Q: What does DFT (PBEsol) give for LaRuGe (P4/nmm, tetragonal)?
A: The atomic volume is 21 Å³ per atom.

Task: estimate the PET-MAD-S 1.6 (machine-learned potential) result for a Ga atom occupying a Si lattice site (site 2 of 3) in β′-Mg9Si5 (substituted fraction x = 1/10).
Answer: substitutional energy 0.0 eV

Q: What does DFT (PBEsol) give for Ga3Al2InSb3As3 (P1)?
A: The ρ_calc is 5.032 g/cm^3, the avg. NN distance rNN is 2.538 angstrom, the lattice parameter along the a axis is 5.958 angstrom, the lattice constant b is 7.316 angstrom, the c lattice constant is 8.462 angstrom and the average nearest-neighbor distance around In (CN = 4) is 2.703 angstrom.

Task: estimate the DFT (PBEsol) result for the Sc4CP2(0 1 0) surface (Pbam, orthorhombic) (15.5 Å thick film).
Answer: theoretical band gap 0.0 eV

Q: What does PET-OMat-S (machine-learned potential) give for ordered Co2FeSi0.25Ge0.75 (Pm-3m, cubic)?
A: The atomic volume is 12 Å³ per atom.

Q: What does r2SCAN meta-GGA give for a Ni atom occupying a Cu lattice site in PtAgCu2 (I4/mmm, tetragonal) (substituted fraction x = 1/16)?
A: The lattice parameter along the a axis is 4.055 angstrom, the c lattice constant is 6.707 angstrom, the mean dopant–neighbour distance over the 12 closest atoms is 2.701 angstrom and the volume change per atom is -0.285 %.

Task: estimate the r2SCAN+SOC result for a neutral interstitial H atom in BaMg4In8 (C2/m, monoclinic) (calculated in a cell of 26 atoms).
Answer: DOS within ~0.4 eV of EF 0.359 states/eV per atom

Q: What does DFT-LDA give for η-Ti4Cu2O?
A: The DOS within ~0.4 eV of EF is 0.974 states/eV per atom, the spin polarization around the Fermi energy is -0.79 % and the highest spin moment of any atom is 0.052 μB.

Task: estimate the r2SCAN meta-GGA result for the A-type La2O3(10-11) surface (8.9 Å thick film).
Answer: EA 0.7 eV
When La2O3 (P-3m1) is measured, the electron affinity is 1.9 eV.

Task: estimate the rMS-RPBEl result for the ordered LiTe0.5S1.5(0 0 1) surface (P21/c, monoclinic) (7.7 Å thick film).
Answer: theoretical smallest direct gap 1.388 eV
In experiments on bulk LiTe0.5S1.5 (P21/c), the band gap is 1.95 eV (powder, diffuse reflectance).

Q: What does HSE06 hybrid DFT give for Hf4AlP (P4/mcc, tetragonal)?
A: The DOS within ~0.4 eV of EF is 0.429 states/eV per atom.

Q: What does DFT (PBEsol) give for a neutral S vacancy in LaSF (P63/mmc) (24-atom cell)?
A: The total spin moment per cell is 0.074 μB and the highest spin moment of any atom is 0.004 μB.